Calculated properties

MnP-type PtGe in Pnma, -3.6% biaxial strain in the (001) plane | DFT (PBEsol) | a-axis length: 5.534 Å | length of lattice vector b: 3.569 Å | c-axis length: 6.353 Å | calculated density: 14.17 g cm⁻³ | mean nearest-neighbour (NN) spacing: 2.464 Å | shortest Ge–X distance (X in the first shell): 2.464 Å [experiment: PtGe (Pnma): a = 5.75, b = 3.72, c = 6.11 Å (powder, X-ray diffraction, on the paper's own axes)]
Ni2Ir2SiGe3 in Pm, +2% biaxial strain in the (001) plane | DFT (PBEsol) | a-axis length: 5.528 Å | length of lattice vector b: 3.533 Å | c-axis length: 5.829 Å | calculated density: 10.91 g cm⁻³ | mean nearest-neighbour (NN) spacing: 2.378 Å | shortest Ge–X distance (X in the first shell): 2.370 Å
ZnIn2O4 (zinc indate) in Pnma | DFT (PBEsol) | a-axis length: 10.42 Å | length of lattice vector b: 3.291 Å | c-axis length: 10.51 Å | calculated density: 6.612 g cm⁻³ | mean nearest-neighbour (NN) spacing: 2.002 Å | shortest O–X distance (X in the first shell): 1.847 Å
Al2Ru in I4/mmm | DFT (PBEsol) | a-axis length: 3.126 Å | c-axis length: 8.432 Å | calculated density: 6.248 g cm⁻³ | mean nearest-neighbour (NN) spacing: 2.586 Å | shortest Al–X distance (X in the first shell): 2.586 Å | longest Al bond length in the first coordination shell: 3.126 Å [experiment: Al2Ru (Fddd): density = 6.206 g/cm³ (X-ray)]
PbO (lead(II) oxide), two-dimensional (2D) nanosheet | DFT (r2SCAN) | a-axis length: 4.722 Å | length of lattice vector b: 5.655 Å | mean nearest-neighbour (NN) spacing: 2.223 Å | thickness between the outermost atoms: 2.717 Å | shortest Pb–X distance (X in the first shell): 2.223 Å | longest Pb bond length in the first coordination shell: 2.473 Å
Hf2N in P42/mnm, +1.2% biaxial strain in the (001) plane | DFT (PBEsol) | a-axis length: 5.352 Å | c-axis length: 3.202 Å | calculated density: 13.44 g cm⁻³ | mean nearest-neighbour (NN) spacing: 2.224 Å | shortest Hf–X distance (X in the first shell): 2.224 Å | longest Hf bond length in the first coordination shell: 2.241 Å
In6Ga2Se5S3 in Pm, -1.6% biaxial strain in the (001) plane | PBE+D3(BJ) | a-axis length: 6.658 Å | length of lattice vector b: 3.833 Å | c-axis length: 16.60 Å | calculated density: 5.170 g cm⁻³ | mean nearest-neighbour (NN) spacing: 2.507 Å | shortest In–X distance (X in the first shell): 2.504 Å
PtVTe4 in P2/m, -1.5% uniaxial strain along [001] | PBE+D3(BJ) | a-axis length: 5.677 Å | length of lattice vector b: 3.862 Å | c-axis length: 6.745 Å | calculated density: 8.494 g cm⁻³ | mean nearest-neighbour (NN) spacing: 2.693 Å | shortest Te–X distance (X in the first shell): 2.680 Å
ZrNb5CN5 in P3m1, +1% uniaxial strain along [11-20] | DFT (r2SCAN) | a-axis length: 3.021 Å | c-axis length: 16.64 Å | calculated density: 8.003 g cm⁻³ | mean nearest-neighbour (NN) spacing: 2.201 Å | shortest Nb–X distance (X in the first shell): 2.159 Å | longest Nb bond length in the first coordination shell: 2.290 Å
GaFe3Mn3Ge in P4mm, +0.75% biaxial strain in the (001) plane | DFT (PBE) | a-axis length: 3.653 Å | c-axis length: 7.298 Å | calculated density: 8.096 g cm⁻³ | mean nearest-neighbour (NN) spacing: 2.571 Å | shortest Mn–X distance (X in the first shell): 2.577 Å | longest Mn bond length in the first coordination shell: 2.596 Å
PdAg7 in Pmm2 | DFT (PBEsol) | a-axis length: 2.851 Å | length of lattice vector b: 4.676 Å | c-axis length: 9.832 Å | calculated density: 10.92 g cm⁻³ | mean nearest-neighbour (NN) spacing: 2.820 Å
ZrHf2S6 in C2/m, -1.5% biaxial strain in the (001) plane | PBE+D3(BJ) | a-axis length: 12.90 Å | length of lattice vector b: 3.562 Å | c-axis length: 8.559 Å | calculated density: 5.571 g cm⁻³ | mean nearest-neighbour (NN) spacing: 2.534 Å | shortest S–X distance (X in the first shell): 2.529 Å